HISS run on Hf2PtSe4Te2, neutral Te-on-Se antisite (site 2 of 4) in a sheet, 27-atom cell finished: theoretical max. energy gap near E_F = 1.091 eV, theoretical energy gap between occupied and unoccupied states = 1.091 eV
DFT (r2SCAN) run on BaSb [P-62m], neutral Sb vacancy (site 2 of 2), 36-atom cell finished: theoretical max. energy gap near E_F = 0.326 eV, theoretical energy gap between occupied and unoccupied states = 0.000 eV
r2SCAN0 run on InGaPSb [P-4m2] finished: theoretical max. energy gap near E_F = 1.207 eV, theoretical energy gap between occupied and unoccupied states = 1.207 eV
MS0 run on monoclinic Na₂AgCl₃ [C2/m], lead at the silver position, on 1 of 5 sublattice sites finished: theoretical max. energy gap near E_F = 2.918 eV, theoretical energy gap between occupied and unoccupied states = 0.000 eV
hybrid DFT (HSE06) run on cubic NaSr₄B₃N₆ [Im3̄m], neutral sodium self-interstitial, supercell of 28 atoms finished: theoretical max. energy gap near E_F = 2.413 eV, theoretical energy gap between occupied and unoccupied states = 0.000 eV
DFT (r2SCAN) run on zinc-blende GaAs, ruthenium at the gallium position, on 1 of 16 sublattice sites finished: theoretical max. energy gap near E_F = 0.469 eV, theoretical energy gap between occupied and unoccupied states = 0.000 eV [observed: undoped GaAs (zincblende, F-43m): band gap = 1.4 eV]
PBEsol+SOC run on YGe2NbO8 [I-4m2], Fe substituting for Ge (site 1 of 2), 1 in 6 (remark: doubtful) finished: theoretical max. energy gap near E_F = 0.625 eV
hybrid DFT (HSE06) run on rhombohedral Bi₂Te₃ [R3̄m], selenium at the bismuth position, x_Se = 12.5% finished: theoretical max. energy gap near E_F = 0.399 eV, theoretical energy gap between occupied and unoccupied states = 0.000 eV [observed: undoped Bi2Te3 (rhombohedral, R-3m): band gap = 0.14 eV]
r2SCAN0 run on monoclinic Rb₄IrO₄ [C2/m], neutral rubidium-site vacancy (4-fold site), supercell of 36 atoms (remark: doubtful) finished: theoretical max. energy gap near E_F = 1.372 eV
hybrid DFT (HSE06) run on monoclinic In₄Al₃As₆Sb [Cm] finished: theoretical max. energy gap near E_F = 0.835 eV, theoretical energy gap between occupied and unoccupied states = 0.835 eV
sX-LDA run on monoclinic K₂TeBr₆ [P2₁/c], chlorine at the bromine position (site 1 of 3), x_Cl = 4.17% finished: theoretical max. energy gap near E_F = 2.786 eV, theoretical energy gap between occupied and unoccupied states = 2.786 eV [observed: undoped K2TeBr6 (P21/c): optical gap = 2.17 eV (optical)]
HISS run on monoclinic KFeSSe [P2] finished: theoretical max. energy gap near E_F = 2.513 eV, theoretical energy gap between occupied and unoccupied states = 2.513 eV, largest local spin magnetic moment μ_spin = 3.748 μB
DFT-PBEsol run on CsLaTe2 [P63/mmc], neutral Te interstitial, 32-atom cell finished: theoretical max. energy gap near E_F = 1.264 eV, theoretical energy gap between occupied and unoccupied states = 1.264 eV
hybrid DFT (HSE06) run on orthorhombic Na₃Ca₂BiO₆ [Fddd], neutral calcium self-interstitial, supercell of 24 atoms finished: theoretical max. energy gap near E_F = 2.529 eV, theoretical energy gap between occupied and unoccupied states = 1.504 eV
DFT (LDA) run on monoclinic Cd₇ZnSe₈ [Cm] finished: theoretical max. energy gap near E_F = 0.369 eV, theoretical energy gap between occupied and unoccupied states = 0.369 eV
hybrid DFT (HSE06) run on tetragonal Rb₂Cu₂TiS₄ [P4₂/mcm], vanadium at the titanium position, on 1 of 4 sublattice sites (remark: doubtful) finished: theoretical max. energy gap near E_F = 1.810 eV [observed: undoped Rb2Cu2TiS4 (P42/mcm): band gap = 2.19 eV (optical absorption)]
HSE12 run on triclinic Mn₂V₂O₇ [P1̄], neutral vanadium on the manganese site, supercell of 66 atoms (remark: doubtful) finished: theoretical max. energy gap near E_F = 1.658 eV [observed: undoped Mn2V2O7 (beta, monoclinic thortveitite-like, C2/m): band gap = 1.75 eV (powder, UV-vis diffuse reflectance)]
hybrid DFT (HSE06) run on monoclinic Pb₈S₆SeTe [P2/m], bismuth at the lead position (site 3 of 4), on 1 of 16 sublattice sites finished: theoretical max. energy gap near E_F = 0.604 eV, theoretical energy gap between occupied and unoccupied states = 0.000 eV
DFT (LDA) run on orthorhombic inverse perovskite Sr₃SiO, germanium at the silicon position, on 1 of 8 sublattice sites finished: theoretical max. energy gap near E_F = 0.255 eV, theoretical energy gap between occupied and unoccupied states = 0.255 eV [observed: undoped Sr3SiO (Pnma): band gap = 0.84 eV (powder, diffuse reflectance)]
HSE06+D3(BJ) run on monoclinic Hg₃ZrSe₂Cl₆ [P2₁/c] finished: theoretical max. energy gap near E_F = 3.854 eV, theoretical energy gap between occupied and unoccupied states = 3.854 eV
hybrid DFT (HSE06) run on orthorhombic In₂TiO₅ [Cmcm], nitrogen at the oxygen position (2-fold site), on 1 of 30 sublattice sites (remark: doubtful) finished: theoretical max. energy gap near E_F = 2.042 eV
hybrid DFT (HSE06) run on CsNaPb2Br6 [R3] finished: theoretical max. energy gap near E_F = 3.247 eV, theoretical energy gap between occupied and unoccupied states = 3.247 eV
evGW0@r2SCAN run on HP2-SiS2 [P21/c] finished: theoretical max. energy gap near E_F = 4.598 eV, theoretical energy gap between occupied and unoccupied states = 4.598 eV
hybrid DFT (HSE06) run on orthorhombic In₂GaN₃ [C222₁], neutral nitrogen-site vacancy (next to 2 Ga and 2 In), supercell of 24 atoms finished: theoretical max. energy gap near E_F = 1.509 eV, theoretical energy gap between occupied and unoccupied states = 0.000 eV
r2SCAN+D3(BJ) run on monoclinic SiSe₂ [P2₁/c], sulfur at the selenium position (site 3 of 4), on 1 of 32 sublattice sites finished: theoretical max. energy gap near E_F = 2.687 eV, theoretical energy gap between occupied and unoccupied states = 2.687 eV [observed: undoped SiSe2 (phase not stated): band gap = 2.4 eV]
hybrid DFT (HSE06) run on La2HfO5 [C2/c] finished: theoretical max. energy gap near E_F = 4.878 eV, theoretical energy gap between occupied and unoccupied states = 4.878 eV
B3PW91 run on GaBiO4 [Cmmm], S substituting for O (next to 1 Bi and 2 Ga), 1 in 16 finished: theoretical max. energy gap near E_F = 1.139 eV, theoretical energy gap between occupied and unoccupied states = 0.419 eV
rev-vdW-DF2 run on monoclinic O₂I [P2₁/c] finished: theoretical max. energy gap near E_F = 1.533 eV, theoretical energy gap between occupied and unoccupied states = 1.533 eV
DFT (r2SCAN) run on rhombohedral Sr₃CaIrO₆ [R3̄c], fluorine at the oxygen position, on 1 of 24 sublattice sites (remark: doubtful: the cells may differ in a second way, such as a distortion that only some of them made, so their differences needn't come from the stated change) finished: theoretical max. energy gap near E_F = 2.193 eV, theoretical energy gap between occupied and unoccupied states = 0.118 eV
DFT (r2SCAN) run on CsCdBiBr6 [P312], Al substituting for Cd, 1 in 6 finished: theoretical max. energy gap near E_F = 3.057 eV, theoretical energy gap between occupied and unoccupied states = 0.000 eV
vdW-DF run on trigonal Ga₈BiSe₇ [P3̄m1], middle impurity pair (remark: doubtful) finished: theoretical max. energy gap near E_F = 0.944 eV
hybrid DFT (HSE06) run on tetragonal Ta₂VO₆ [P4₂/mnm], bismuth at the vanadium position, on 1 of 4 sublattice sites (remark: not the ground state; doubtful: the moment doesn't fit the electron count, so bands are partly filled on this k-mesh) finished: theoretical max. energy gap near E_F = 1.314 eV, theoretical energy gap between occupied and unoccupied states = 0.000 eV, total magnetization of the cell = 9.249 μB, largest local spin magnetic moment μ_spin = 2.574 μB